Simulation summary

Compound, Space group, System, Theory, Ionization potential (IP) [eV], measured
ordered Hf0.75Ti0.25S2, P-3m1, "nanosheet, number of layers: 3", LDA, 6.33, -
orthorhombic germanium monosulfide, -, "nanosheet, number of layers: 2", HSE06@PBE, 5.30, "GeS (orthorhombic layered, Pnma): ionisation energy 5.74 eV (XPS)"
boron phosphide (BP), R-3m, "(11-20) surface, film thickness 9.7 Å", r2SCAN+D3(BJ)-ATM, 5.48, -
rock-salt rubidium bromide, Fm-3m, "(110) surface, film thickness 9.9 Å", PBE0@PBE, 6.76, -